First-principles data

| Formula | Symmetry | System | Functional | Remark | Volume [Å³ per atom] | experiment |
|---|---|---|---|---|---|---|
| HgPbSe2 | P3m1, trigonal | - | DFT-LDA | - | 32.0 | - |
| ordered Cs0.5Na1.5S | C2/m, monoclinic | - | DFT (PBEsol) | - | 28.4 | - |
| fluorite-type purple plague | - | -0.8% [001] uniaxial strain | PBE+D3(BJ) | - | 18.0 | unstrained AuAl2 (Fm-3m): volume 18.00 Å³/atom (diffraction) |
| ordered ZnTe0.5S0.5 | P4/mmm, tetragonal | - | DFT (PBE) | - | 20.5 | - |
| ZnS (zinc sulfide) | P63mc, hexagonal | - | Stillinger-Weber (force field) | - | 19.8 | volume 19.78 Å³/atom (16-layer polytype, diffraction) |
| NiTiSi | P-62m, hexagonal | - | SevenNet-0 (machine-learned potential) | - | 13.1 | NiTiSi (Pnma): volume 13.19 Å³/atom (diffraction) |
| AuLiO | I4/mmm, tetragonal | - | DFT (PBE) | - | 13.9 | - |
| Pt2LaB | P6222, hexagonal | (0001) biaxial strain, ε = +1.5% | PET-OMAD-S (machine-learned potential) | - | 17.4 | unstrained Pt2LaB (P6222): volume 17.38 Å³/atom (diffraction) |
| AlBP2 | C2/m | - | DFT (PBE) | - | 14.8 | - |
| Cd2SeTe | R3m | at 3 GPa | DFT (PBEsol) | doubtful | 29.4 | - |
| Ge5Si2C | P3m1, trigonal | - | GFN1-xTB (tight binding) | - | 20.9 | - |
| AlGaAsP | Pm, monoclinic | -3% [010] uniaxial strain | DFT (PBEsol) | - | 21.2 | - |
| Ga2NAs | P3m1 | - | MACE-MPA-0 (machine-learned potential) | - | 17.3 | - |
| Ga4AgAu | Pmn21, orthorhombic | - | PET-OMat-S (machine-learned potential) | - | 18.8 | - |
| Cd4S2TeSe | P1 | - | DFT (PBEsol) | - | 27.8 | - |
| FeCo | Cmmm, orthorhombic | - | DFT (PBE) | - | 11.5 | FeCo (Pm-3m): volume 11.66 Å³/atom (diffraction) |